Simulation summary

Ba2Si5N8 [Pmn21] | HSE06 | calculated E_g^dir: 4.13 eV; vs lab value: optical gap 4.0 eV (reflection spectrum)
Au3CuAg12Te6S2 [R32] | HSE06 | calculated E_g^dir: 0.76 eV
lanthanum tin oxide (La2SnO4) [P21] | r2SCAN+rVV10 | calculated E_g^dir: 3.24 eV
B6As [Cmcm] | HSE06 | calculated E_g^dir: 3.74 eV; vs lab value: B6As (R-3m): smallest direct gap 3.46 eV (film, room-temperature spectroscopic ellipsometry)
Al4GeO8 [P21/c] | HSE06 | calculated E_g^dir: 5.94 eV | mass density: 4.57 g cm⁻³ | energy above the lowest-energy combination of other phases: 40 meV/atom; vs lab value: Al4GeO8 (phase not stated): density 3.63 g/cm³
iron scandium oxide (Fe3ScO6) [Pna21] | r2SCAN+U | calculated E_g^dir: 2.46 eV
sodium niobium nitride (NaNbN2) [R-3m] | HSE06 | calculated E_g^dir: 2.22 eV
hexagonal antiperovskite BiBa3N | r2SCAN+rVV10 | calculated E_g^dir: 1.07 eV
nickel iron hafnium oxide (NiFeHfO5) [Cmc21] | r2SCAN+U | calculated E_g^dir: 0.64 eV
Mn3MgGeSe2 [P4/nmm] | HSE06 | calculated E_g^dir: 1.08 eV
BiBO3 [R-3c] | HSE06 | calculated E_g^dir: 4.44 eV
SnGeSiS6 [Fdd2] | r2SCAN+rVV10 | calculated E_g^dir: 2.86 eV